tetragonal MgYPtGe₂ (I-4m2, No. 119) by DFT-PBEsol => volume 18.3 A^3/atom
tetragonal OsO₄ (I-42m, No. 121), at 2 GPa by DFT (LDA) (remark: without LO-TO splitting) => highest Γ-point phonon frequency 1016 cm⁻¹
tetragonal Hf₂WPd (P4/mmm, No. 123) by PET-OMat-S (machine-learned potential) => E_form -0.37 eV/atom
trigonal NaLiZrF₆ (P312, No. 149) by vdW-DF3-opt2 => arithmetic mean of the Voigt and Reuss shear moduli 28.88 GPa, VRH Young's modulus 73.36 GPa, maximum zone-centre phonon frequency ω_max of the modelled cell 563.6 cm⁻¹, enthalpy of mixing ΔH_mix from the P-31m end members Na₂ZrF₆ and Li₂ZrF₆ 13.79 meV per atom, Poisson's ratio νH in the Hill approximation 0.270, longitudinal acoustic velocity (polycrystalline average) 5.153 km/s
monoclinic Hf₃TeSe₂H₃I₃ (Cm, No. 8) by SevenNet-l3i5+D3(BJ) (machine-learned potential) => E_form -1.07 eV/atom
trigonal Mo₃SSe₂Te₃ (P3m1, No. 156) by HSEsol+SOC => computed Eg 0.00 eV
tetragonal Au₅Ni (P4/mmm, No. 123) by DFT-PBEsol => E_form 0.02 eV/atom
InAlTe2 (Cm) by DFT (LDA) => volume 29.4 A^3/atom
monoclinic Y₂GaCu₃O₆ (C2/m, No. 12) by hybrid DFT (HSE06) => avg. distance from Y to its 6 NNs 2.269 angstrom, avg. distance from Ga to its 6 NNs 2.031 angstrom
CdHg2S3 (Cmc21) by DFT-PBEsol => volume 25.1 A^3/atom
TiCoAg (I4mm) by DFT-PBEsol => volume 14.1 A^3/atom
orthorhombic KTaO₃ (Cmmm, No. 65) by DSH => computed smallest valence-to-conduction band gap at the same k-point 5.139 eV [experiment: KTaO3 (Pm-3m): smallest direct gap 4.15 eV (295 K, spectroscopic ellipsometry)]
Ti6Al2InN3 (C2/m) by SevenNet-0 (machine-learned potential) => volume 13.7 A^3/atom
trigonal ZrSnS₃Te (P3m1, No. 156) by r2SCAN+rVV10 => computed Eg 0.00 eV
rhombohedral Li₂TlAsI₆ (R-3, No. 148), +1% [0001] uniaxial strain by DFT (r2SCAN) => lowest q = 0 optical phonon frequency ν_opt (minus sign if imaginary) 29.49 cm⁻¹, average electronic part of the relative permittivity 5.229, polarization-averaged long-wavelength refractive index 2.287
hexagonal Mg₂Si (P-62m, No. 189) by hybrid DFT (HSE06) => computed Eg 0.00 eV [experiment: Mg2Si (Fm-3m): band gap 0.77 eV (extrapolated to 0 K)]
monoclinic ordered CsAlSe₁.₅S₀.₅ (Pm, No. 6) by DFT (r2SCAN) => maximum zone-centre phonon frequency ω_max of the modelled cell 479.8 cm⁻¹, enthalpy of mixing ΔH_mix from the Ama2 end members CsAlS₂ and CsAlSe₂ -3.150 meV per atom
tetragonal Cu₃Ir (I4/mmm, No. 139) by hybrid DFT (HSE06) => elastic constant C13 166.6 GPa, elastic constant C33 219.2 GPa, elastic constant C44 93.97 GPa, Poisson's ratio νH in the Hill approximation 0.362, longitudinal acoustic velocity (polycrystalline average) 4.516 km/s, transverse elastic wave velocity in the polycrystal 2.098 km/s
Cu2InGaSe2O2 (Fmm2) by SevenNet-l3i5 (machine-learned potential) => lowest q = 0 optical phonon frequency ν_opt (minus sign if imaginary) -46.16 cm⁻¹
Rb2NaHgF6 (Fm-3m) by DFT (LDA) (remark: doubtful: the average over energy may be far from the value at the Fermi level itself, and can even change the other way) => density of electronic states g(E) within roughly 0.2 eV on either side of the Fermi level 0.812 states/eV per atom
tetragonal CdMnSn (P4/nmm, No. 129) by DFT (r2SCAN) (remark: not the ground state) => density of electronic states g(E) within roughly 0.4 eV on either side of the Fermi level 0.517 states/eV per atom, maximum site-projected spin moment 4.041 Bohr magnetons
orthorhombic ordered RuCuZn₁.₅Cd₀.₅ (Fmmm, No. 69), biaxially strained by +2% in the (001) plane by r2SCAN+SOC => volume 14.0 A^3/atom
Mg4SbAs7 (P1) by DFT-PBEsol => E_form -0.21 eV/atom
tetragonal CuRhAl₂ (P4/mmm, No. 123) by PBEsol+DMFT => max. long-lived d moment (PM state) 0.051 Bohr magnetons, largest unscreened (instantaneous) d-shell local moment 1.082 Bohr magnetons, quasi-particle mass in units of the bare band mass 1.041